Calculated properties

cubic Zn4SeS3 (space group P-43m, cubic)
functional: DFT (PBEsol)
cell volume per atom: 20.0 Å3/atom

W2MoSi6 (space group C222)
functional: DFT-LDA
cell volume per atom: 13.1 Å3/atom

BaPbO3 (space group Imma)
functional: MS2
cell volume per atom: 15.9 Å3/atom
expt.: volume 15.44 Å³/atom (diffraction)

tetragonal Ag2BrI (space group P4mm, tetragonal)
functional: PBE+D3(BJ)
cell volume per atom: 27.7 Å3/atom

CuAl2-type chromium diantimonide (space group I4/mcm, tetragonal)
functional: DFT (PBE)
cell volume per atom: 20.5 Å3/atom
expt.: CrSb2 (Pnnm): volume 22.59 Å³/atom (diffraction)

alpha-germanium monotelluride
functional: DFT (PBE)
cell volume per atom: 28.1 Å3/atom
expt.: GeTe (Fm-3m): volume 26.81 Å³/atom (diffraction)

rhombohedral AlInO3 (space group R32, rhombohedral)
functional: DFT (PBEsol)
cell volume per atom: 10.7 Å3/atom

tetragonal SnSiO4 (space group P-421m, tetragonal)
functional: rigid-ion Morse (force field)
cell volume per atom: 10.1 Å3/atom

tetragonal K4IBr2Cl (space group I4/mmm, tetragonal)
functional: DFT (PBEsol)
cell volume per atom: 31.5 Å3/atom

marcasite-type iron diselenide
functional: MACE-MPA-0 (machine-learned potential)
cell volume per atom: 16.3 Å3/atom
expt.: volume 16.51 Å³/atom (148 K, diffraction)

orthorhombic TiLaGe2 (space group Cmcm, orthorhombic)
functional: DFT (PBEsol)
cell volume per atom: 21.0 Å3/atom

orthorhombic Cd4SSeTe2 (space group Pmm2, orthorhombic)
functional: Stillinger-Weber (force field)
cell volume per atom: 29.9 Å3/atom

Zr3CuAu3Pb2 (space group P-62m)
functional: SevenNet-l3i5 (machine-learned potential)
remark: doubtful: it relaxed to a cell whose proportions differ from the given one's by over 8%
cell volume per atom: 20.8 Å3/atom

hcp Co (space group P63/mmc)
functional: MEAM (force field)
cell volume per atom: 11.1 Å3/atom
expt.: volume 11.08 Å³/atom (diffraction)

rhombohedral BiAu5 (space group R32, rhombohedral)
functional: DFT-LDA
cell volume per atom: 18.2 Å3/atom

tetragonal AlPt (space group P4/mmm, tetragonal)
functional: SevenNet-l3i5 (machine-learned potential)
cell volume per atom: 14.7 Å3/atom

rhombohedral ZnCu (space group R-3m, rhombohedral)
functional: MS2
cell volume per atom: 12.2 Å3/atom
expt.: ZnCu (Pm-3m): volume 12.77 Å³/atom (diffraction)

trigonal In2NP (space group P3m1, trigonal)
functional: DFT (PBE)
cell volume per atom: 20.9 Å3/atom

zinc-blende GaSb (space group F-43m)
functional: PBE+D3
cell volume per atom: 29.8 Å3/atom

orthorhombic zirconium titanate (space group P21212, orthorhombic)
functional: DFT (PBE)
cell volume per atom: 11.6 Å3/atom

FeAl (space group R-3m)
functional: DFT (PBEsol)
cell volume per atom: 11.5 Å3/atom
expt.: FeAl (Pm-3m): volume 12.32 Å³/atom (diffraction)

trigonal Ga2InAsSb2 (space group P3m1, trigonal)
functional: DFT (PBE)
cell volume per atom: 30.0 Å3/atom

MnCoP (space group Pnma)
functional: PET-OMat-S (machine-learned potential)
cell volume per atom: 11.3 Å3/atom
expt.: volume 11.63 Å³/atom (diffraction)

hexagonal molybdenum(IV) oxide (space group P63/mmc, hexagonal)
functional: PET-OMAD-S+D3(BJ) (machine-learned potential)
cell volume per atom: 11.1 Å3/atom
expt.: MoO2 (P21/c): volume 10.83 Å³/atom (diffraction)

orthorhombic NiPdSi2 (space group Pmn21, orthorhombic)
functional: PET-OMat-S (machine-learned potential)
cell volume per atom: 13.6 Å3/atom

tetragonal Hf2SrBaO6 (space group P4/mmm, tetragonal)
functional: MACE-MPA-0 (machine-learned potential)
cell volume per atom: 14.5 Å3/atom

fcc indium metal
functional: PBE+D3(BJ)
cell volume per atom: 26.2 Å3/atom
expt.: In (I4/mmm): volume 26.02 Å³/atom (diffraction)

orthorhombic Bi4O4TeSe (space group Cmmm, orthorhombic)
functional: r2SCAN meta-GGA
cell volume per atom: 19.6 Å3/atom

cubic GaAuLi2 (space group F-43m, cubic)
functional: DFT (PBEsol)
cell volume per atom: 14.7 Å3/atom
expt.: volume 14.81 Å³/atom (diffraction)

alpha-quartz SiO2 (space group P3121)
functional: DFT (PBE)
cell volume per atom: 13.4 Å3/atom
expt.: volume 13.03 Å³/atom (diffraction)

ε-tantalum mononitride (space group P-62m, hexagonal)
functional: DFT (PBE)
cell volume per atom: 11.5 Å3/atom
expt.: volume 11.34 Å³/atom (diffraction)

tetragonal ZnNiNb3 (space group I4mm, tetragonal)
functional: PET-OMat-S (machine-learned potential)
cell volume per atom: 16.1 Å3/atom